Computed values

We ran r²SCAN on Mg2TcO4 in Imm2 and found that its density is 4.59 g/cm³, its signed distance to the hull of all other phases (positive above) is -6 meV atom⁻¹ and its cohesive energy E_c is 5.43 eV/atom. We ran r²SCAN on BaRhI6 in P-1 (treated as non-magnetic) and found that its average volume per atom is 42 Å³ per atom. We ran r²SCAN on Ru2O3 in R-3c and found that its density is 7.94 g/cm³, its signed distance to the hull of all other phases (positive above) is 151 meV atom⁻¹ and its cohesive energy E_c is 5.15 eV/atom. When Ho2Fe2Ge2C in C2/m is calculated with r²SCAN (remark: 4f moments left out), the highest magnetic moment on any atom is 2.04 μ_B, the volume magnetization μ_0M is 0.00 T, the magnitude of the spin polarisation P at the Fermi energy is 0.00 % and the ferromagnetic stabilization energy relative to the lowest competing magnetic order is -169 meV per magnetic atom. We ran r²SCAN+rVV10 on the (021) surface plane of ZnF2 in Pbcn and found that its surface energy per unit area is 0.8 J m-2. We ran HSE06 on RuO(PO4) in C2/c and found that its calculated energy gap is 1.9 eV. We ran r²SCAN on the (001) surface plane of Sr2Pb2MnFeTaWO12 in Cc (remark: perhaps lowered by a distortion) and found that its surface energy per unit area is 0.8 J m-2. We ran r²SCAN+rVV10 on ZnIn2SnSb4 in P4/mmm and found that its E_f is 0.1 eV/atom. We ran r²SCAN on CrB2 in P6_3/mmc and found that its bulk modulus K is 243 GPa. Experiment gives CrB2 (P6/mmm) a bulk modulus of 240.2 GPa (single crystal, 300 K, rectangular parallelepiped resonance). We ran r²SCAN on MnCoB in Pnma and found that its highest magnetic moment on any atom is 3.11 μ_B, its volume magnetization μ_0M is 1.84 T, its magnitude of the spin polarisation P at the Fermi energy is 38 % and its ferromagnetic stabilization energy relative to the lowest competing magnetic order is 19 meV per magnetic atom. We ran r²SCAN on Rh4O3 in P321 and found that its average volume per atom is 12 Å³ per atom. We ran r²SCAN on TiTc3O12 in R3m and found that its magnetic moment is 0.0 μB per atom. We ran r²SCAN on the (110) surface plane of Cs2AgI in Fm-3m and found that its ionisation energy is 3.6 eV. We ran r²SCAN on the (0001) surface plane of Rb4Ba6Ni5Ir5O30 in R-3m and found that its surface energy per unit area is 0.8 J m-2. When TiIr2O7 in Cmmm is calculated with r²SCAN+rVV10, the calculated energy gap is 0.1 eV. When RuIr2O6 in P4_2/mnm (double counting: fixed, bands: pbesol, kelvin: 600) is calculated with PBEsol+DMFT at 600 K with a fixed double counting, paramagnetic, the calculated paramagnetic-phase band gap from dynamical mean-field theory is 0.0 eV, the ratio of the DMFT effective mass to the band mass is 1.19, the coefficient of the T-linear electronic heat capacity per formula unit in DMFT is 17.5 mJ/(mol K²), the maximum persistent local moment μ_loc (one Cartesian component, paramagnetic DMFT) is 0.41 μ_B and the largest equal-time local moment ⟨m_z²⟩^(1/2) from dynamical mean-field theory (DMFT) is 1.51 μ_B.